Simulation summary

SevenNet-0 (machine-learned potential) run on BaSrZr2O6 in P4/mmm finished: average volume per atom = 15.1 Å³/atom
PBEsol run on ilmenite-type TiNiO3 (remark: not the ground state) finished: average volume per atom = 9.8 Å³/atom [expt.: volume = 10.11 Å³/atom (diffraction)]
r2SCAN+D3(BJ) run on W3S3TeSe2 in Cm finished: average volume per atom = 20.1 Å³/atom
MACE-MPA-0 (machine-learned potential) run on Ge6Si in C2/m finished: average volume per atom = 22.8 Å³/atom
PBEsol run on HfZrN2 in P4/mmm finished: average volume per atom = 11.6 Å³/atom
PBEsol run on Pd2Si in P-62m finished: average volume per atom = 13.9 Å³/atom [expt.: volume = 13.94 Å³/atom (diffraction)]
PBE run on SnHfPb2O6 in Pmm2 finished: average volume per atom = 14.4 Å³/atom
LDA run on Pb3Sn2Se2Te3 in C2 finished: average volume per atom = 29.5 Å³/atom
PBE+D3(BJ) run on Sb6STe8 in C2/m finished: average volume per atom = 30.5 Å³/atom
PBEsol run on MnSTe in Pca2_1 finished: average volume per atom = 17.0 Å³/atom
PBEsol run on AuIn2 in Fm-3m finished: average volume per atom = 23.1 Å³/atom [expt.: volume = 22.91 Å³/atom (diffraction)]
PBE run on TiZrSr2O6 in Pmm2 finished: average volume per atom = 13.6 Å³/atom
PBEsol run on GeSc2S4 in I-4m2 finished: average volume per atom = 19.9 Å³/atom
PBE run on CuTa in R-3m finished: average volume per atom = 15.8 Å³/atom
SevenNet-l3i5 (machine-learned potential) run on cubic perovskite TaNaO3 finished: average volume per atom = 12.6 Å³/atom [expt.: volume = 12.15 Å³/atom (diffraction)]
r2SCAN+D3(BJ)-ATM run on FeSi-type BeAu finished: average volume per atom = 12.8 Å³/atom [expt.: volume = 12.71 Å³/atom (diffraction)]
PBE run on Pb3SiGe2C6 in P31m finished: average volume per atom = 15.1 Å³/atom
PET-OMAD-S (machine-learned potential) run on AlIn2P3 in Imm2 finished: average volume per atom = 23.6 Å³/atom
PBE run on ZnMgGeO4 in Imma finished: average volume per atom = 10.6 Å³/atom
PBE run on TiNbO4 in Cm finished: average volume per atom = 13.0 Å³/atom
PBEsol run on GaIn4Sb3As2 in Cm finished: average volume per atom = 30.5 Å³/atom
PET-OMat-S+D3(BJ) (machine-learned potential) run on Ga2TeSe in P6_3mc finished: average volume per atom = 27.3 Å³/atom
LDA run on IrRuO4 in P-42_1m finished: average volume per atom = 10.2 Å³/atom
PET-OMat-S (machine-learned potential) run on Sc2AlN3 in C2/c finished: average volume per atom = 10.6 Å³/atom